Calculated properties

- anatase titanium dioxide, -0.5% axial strain in the [100] direction: DFT-r2SCAN absorption edge at α = 10 μm⁻¹ 3.399 eV, refractive index n (λ = 589 nm) 2.635, k (589 nm) 0.000, refractive index n (λ = 193 nm) 1.890, k (193 nm) 1.032 [experiment: unstrained TiO2 (anatase, I41/amd): refractive index = 2.55 (in air)]
- CsNaPo (P4/nmm, No. 129): WC absorption edge at α = 10 μm⁻¹ 2.528 eV, reflectivity R(λ = 589 nm) 21.42 %, refractive index n (λ = 589 nm) 2.689, k (589 nm) 0.280, refractive index n (λ = 193 nm) 0.881, k (193 nm) 1.254
- Tl4CdHgSi2S8 (P-42m): DFT-r2SCAN absorption edge at α = 10 μm⁻¹ 2.478 eV, reflectivity R(λ = 589 nm) 26.78 %, refractive index n (λ = 589 nm) 3.143, refractive index n (λ = 193 nm) 1.925, k (193 nm) 1.807
- Cs2MoF6 (P-3m1): vdW-DF2 absorption edge at α = 10 μm⁻¹ 4.841 eV, reflectivity R(λ = 589 nm) 6.497 %, refractive index n (λ = 589 nm) 1.684, k (589 nm) 0.000, refractive index n (λ = 193 nm) 1.682, k (193 nm) 0.683
- KAuS2O8 (P-1): DFT-HSE06 absorption edge at α = 10 μm⁻¹ 3.960 eV, reflectivity R(λ = 589 nm) 10.16 %, refractive index n (λ = 589 nm) 1.936, k (589 nm) 0.000, refractive index n (λ = 193 nm) 1.436, k (193 nm) 0.223
- CaZrNb₂O₈ (I-4m2, No. 119), [110]–[001] shear strain: +4.5%: DFT-HSE06 absorption edge at α = 10 μm⁻¹ 5.889 eV, reflectivity R(λ = 589 nm) 10.99 %, refractive index n (λ = 589 nm) 1.992, k (589 nm) 0.000, refractive index n (λ = 193 nm) 2.775, k (193 nm) 0.493
- InSnO3 (P-31m), -1.6% biaxial strain in the (0001) plane: HSE12 absorption edge at α = 10 μm⁻¹ 4.029 eV, reflectivity R(λ = 589 nm) 10.52 %, refractive index n (λ = 589 nm) 1.960, k (589 nm) 0.000, refractive index n (λ = 193 nm) 1.994, k (193 nm) 1.037
- LuTaSe₄ (P2/c, No. 13): DFT-PBEsol absorption edge at α = 10 μm⁻¹ 1.077 eV, reflectivity R(λ = 589 nm) 40.93 %, refractive index n (λ = 589 nm) 3.615, k (589 nm) 1.783, refractive index n (λ = 193 nm) 1.749, k (193 nm) 2.050
- In₂GaPAs₂ (Pm, No. 6): DFT-HSE06 absorption edge at α = 10 μm⁻¹ 2.271 eV, reflectivity R(λ = 589 nm) 33.45 %, refractive index n (λ = 589 nm) 3.704, k (589 nm) 0.372, refractive index n (λ = 193 nm) 1.750, k (193 nm) 2.707
- GaBr2 (C2/m), at 1.5 GPa: DD-PBE0 absorption edge at α = 10 μm⁻¹ 4.279 eV, reflectivity R(λ = 589 nm) 12.44 %, refractive index n (λ = 589 nm) 2.090, k (589 nm) 0.000, refractive index n (λ = 193 nm) 2.397, k (193 nm) 0.875
- hexagonal WSi2 (P6222), +2% uniaxial strain along [0001], other dimensions held: SCAN absorption edge at α = 10 μm⁻¹ 1.416 eV, reflectivity R(λ = 589 nm) 55.89 %, refractive index n (λ = 589 nm) 6.152, k (589 nm) 2.155, refractive index n (λ = 193 nm) 2.526, k (193 nm) 3.643 [experiment: unstrained WSi2 (C11b, I4/mmm): refractive index = 1.073 (single crystal, at 193.7 nm, along c, reflectivity and ellipsometry)]
- MgB₂GeO₆ (R-3, No. 148): DD-PBE0 absorption edge at α = 10 μm⁻¹ 9.000 eV, reflectivity R(λ = 589 nm) 6.185 %, refractive index n (λ = 589 nm) 1.662, k (589 nm) 0.000, refractive index n (λ = 193 nm) 1.783, k (193 nm) 0.000
- rocksalt tin telluride, +0.5% axial strain in the [111] direction: DFT-r2SCAN absorption edge at α = 10 μm⁻¹ 0.739 eV, reflectivity R(λ = 589 nm) 72.31 %, refractive index n (λ = 589 nm) 2.949, k (589 nm) 5.197, refractive index n (λ = 193 nm) 1.580, k (193 nm) 1.667 [experiment: unstrained SnTe (Fm-3m): refractive index = 6.5 (at 1000 nm, 298 K)]
- AgGaSO (C2): evGW@r2SCAN (remark: doubtful: a label or description may not fit the structure that was computed) absorption edge at α = 10 μm⁻¹ 3.754 eV, reflectivity R(λ = 589 nm) 16.80 %, refractive index n (λ = 589 nm) 2.389, k (589 nm) 0.004, refractive index n (λ = 193 nm) 2.424, k (193 nm) 1.090
- H₄CuO₂F₂ (C2/m, No. 12): rev-vdW-DF2 absorption edge at α = 10 μm⁻¹ 3.940 eV, reflectivity R(λ = 589 nm) 6.139 %, refractive index n (λ = 589 nm) 1.659, k (589 nm) 0.015, refractive index n (λ = 193 nm) 1.640, k (193 nm) 0.203 [experiment: refractive index = 1.522 (powder, at 589 nm, middle principal value, grain immersion)]
- alpha-magnesium sesquicarbide, pressurized to 3 GPa: DFT-PBEsol absorption edge at α = 10 μm⁻¹ 2.953 eV, reflectivity R(λ = 589 nm) 23.99 %, refractive index n (λ = 589 nm) 2.920, k (589 nm) 0.000, refractive index n (λ = 193 nm) 1.767, k (193 nm) 0.780